First-principles data

Formula  lab value  Method  Volume [Å³/atom]
corundum-type Mg4Ta2O9  volume = 10.82 Å³/atom (diffraction)  GGA-PBEsol  10.8